## FeCr(BO3)2 (R-3)
r2SCAN+U, from the elastic constants results
longitudinal sound speed of a polycrystal: 9.17 km/s
shear sound speed of a polycrystal: 5.18 km/s
Debye temperature from the elastic constants: 819 K

## ZrMnIr2 (No. 225)
PBEsol, from the elastic constants results
longitudinal sound speed of a polycrystal: 4.66 km/s
shear sound speed of a polycrystal: 2.18 km/s
Debye temperature from the elastic constants: 285 K

## BaMg4GeAs2 (P4/mmm)
r2SCAN+rVV10, from the elastic constants results
longitudinal sound speed of a polycrystal: 4.50 km/s
shear sound speed of a polycrystal: 2.46 km/s
Debye temperature from the elastic constants: 269 K

## Cu2Cl3 (Imm2)
r2SCAN, from the elastic constants results
longitudinal sound speed of a polycrystal: 2.67 km/s
shear sound speed of a polycrystal: 1.43 km/s
Debye temperature from the elastic constants: 163 K

## Li5Lu2B2 (No. 187)
PBE, from the elastic constants results
longitudinal sound speed of a polycrystal: 3.82 km/s
shear sound speed of a polycrystal: 2.25 km/s
Debye temperature from the elastic constants: 245 K

## TlScZrS6 (No. 12)
r2SCAN+rVV10, from the elastic constants results
longitudinal sound speed of a polycrystal: 4.45 km/s
shear sound speed of a polycrystal: 2.48 km/s
Debye temperature from the elastic constants: 290 K

## Ca2MnO3 (No. 12)
r2SCAN+U, from the elastic constants results
longitudinal sound speed of a polycrystal: 7.53 km/s
shear sound speed of a polycrystal: 4.27 km/s
Debye temperature from the elastic constants: 604 K

## CsPbSb (No. 44)
r2SCAN+rVV10, from the elastic constants results
longitudinal sound speed of a polycrystal: 2.01 km/s
shear sound speed of a polycrystal: 1.17 km/s
Debye temperature from the elastic constants: 112 K

## Cu2MnAl Heusler alloy (No. 225)
PBEsol, from the elastic constants results
longitudinal sound speed of a polycrystal: 5.50 km/s
shear sound speed of a polycrystal: 2.69 km/s
Debye temperature from the elastic constants: 352 K
experiment: Debye temperature = 376 K (from elastic constants, from the elastic constants measured at 300 K by Michelutti et al.)

## LaNi2Ge2 (No. 139)
r2SCAN+rVV10, from the elastic constants results
longitudinal sound speed of a polycrystal: 4.74 km/s
shear sound speed of a polycrystal: 2.33 km/s
Debye temperature from the elastic constants: 298 K
experiment: Debye temperature = 297 K (ThCr2Si2-type body-centred tetragonal, ceramic, calorimetric, low-temperature heat capacity)

## GdSbO4 (No. 88)
r2SCAN, from the elastic constants results
longitudinal sound speed of a polycrystal: 5.09 km/s
shear sound speed of a polycrystal: 2.26 km/s
Debye temperature from the elastic constants: 311 K

## CuZn2GaSe4 (No. 112)
r2SCAN+rVV10, from the elastic constants results
longitudinal sound speed of a polycrystal: 4.51 km/s
shear sound speed of a polycrystal: 2.37 km/s
Debye temperature from the elastic constants: 279 K

## GdPd2In (No. 225)
PBE, from the elastic constants results
longitudinal sound speed of a polycrystal: 3.61 km/s
shear sound speed of a polycrystal: 1.56 km/s
Debye temperature from the elastic constants: 193 K

## Cs2MgSn (No. 63)
r2SCAN, from the elastic constants results
longitudinal sound speed of a polycrystal: 2.28 km/s
shear sound speed of a polycrystal: 1.21 km/s
Debye temperature from the elastic constants: 107 K

## LiBeN (P213)
r2SCAN, from the elastic constants results
longitudinal sound speed of a polycrystal: 10.61 km/s
shear sound speed of a polycrystal: 6.52 km/s
Debye temperature from the elastic constants: 1083 K

## KNi2F8 (P-1)
r2SCAN+rVV10, from the elastic constants results
longitudinal sound speed of a polycrystal: 4.08 km/s
shear sound speed of a polycrystal: 2.27 km/s
Debye temperature from the elastic constants: 297 K

## NaClF2 (No. 152)
r2SCAN, from the elastic constants results
longitudinal sound speed of a polycrystal: 3.55 km/s
shear sound speed of a polycrystal: 1.52 km/s
Debye temperature from the elastic constants: 187 K

## alpha-lead tin tetrafluoride (No. 129)
r2SCAN+rVV10, from the elastic constants results
longitudinal sound speed of a polycrystal: 2.79 km/s
shear sound speed of a polycrystal: 1.37 km/s
Debye temperature from the elastic constants: 160 K

## LuVB4 (No. 65)
r2SCAN, from the elastic constants results
longitudinal sound speed of a polycrystal: 8.03 km/s
shear sound speed of a polycrystal: 5.20 km/s
Debye temperature from the elastic constants: 797 K

## RbScTiO4 (P21/m)
r2SCAN+rVV10, from the elastic constants results
longitudinal sound speed of a polycrystal: 5.97 km/s
shear sound speed of a polycrystal: 3.23 km/s
Debye temperature from the elastic constants: 376 K

## CrBe2 (P63/mmc)
PBE, from the elastic constants results
longitudinal sound speed of a polycrystal: 9.10 km/s
shear sound speed of a polycrystal: 6.24 km/s
Debye temperature from the elastic constants: 970 K

## RbNaCu2O4 (No. 11)
r2SCAN+rVV10, from the elastic constants results
longitudinal sound speed of a polycrystal: 4.28 km/s
shear sound speed of a polycrystal: 2.21 km/s
Debye temperature from the elastic constants: 249 K

## Ca2PbI6 (P-3m1)
r2SCAN+rVV10, from the elastic constants results
longitudinal sound speed of a polycrystal: 2.27 km/s
shear sound speed of a polycrystal: 1.27 km/s
Debye temperature from the elastic constants: 119 K

## W2KrTe4 (No. 164)
r2SCAN+rVV10, from the elastic constants results
longitudinal sound speed of a polycrystal: 2.58 km/s
shear sound speed of a polycrystal: 1.50 km/s
Debye temperature from the elastic constants: 136 K

## Na2CoO3 (Cmcm)
r2SCAN, from the elastic constants results
longitudinal sound speed of a polycrystal: 5.58 km/s
shear sound speed of a polycrystal: 2.95 km/s
Debye temperature from the elastic constants: 387 K

## NaMoO2 (R-3m)
r2SCAN+U, from the elastic constants results
longitudinal sound speed of a polycrystal: 5.88 km/s
shear sound speed of a polycrystal: 3.29 km/s
Debye temperature from the elastic constants: 478 K

## NaAgIn2Te4 (No. 82)
r2SCAN+rVV10, from the elastic constants results
longitudinal sound speed of a polycrystal: 2.94 km/s
shear sound speed of a polycrystal: 1.24 km/s
Debye temperature from the elastic constants: 126 K

## CaV(BO3)2 (No. 2)
r2SCAN, from the elastic constants results
longitudinal sound speed of a polycrystal: 7.90 km/s
shear sound speed of a polycrystal: 4.16 km/s
Debye temperature from the elastic constants: 615 K

## TlCuSe (P4/nmm)
r2SCAN, from the elastic constants results
longitudinal sound speed of a polycrystal: 1.95 km/s
shear sound speed of a polycrystal: 0.76 km/s
Debye temperature from the elastic constants: 67 K

## BiMg2AlO6 (R3)
r2SCAN, from the elastic constants results
longitudinal sound speed of a polycrystal: 7.13 km/s
shear sound speed of a polycrystal: 4.07 km/s
Debye temperature from the elastic constants: 612 K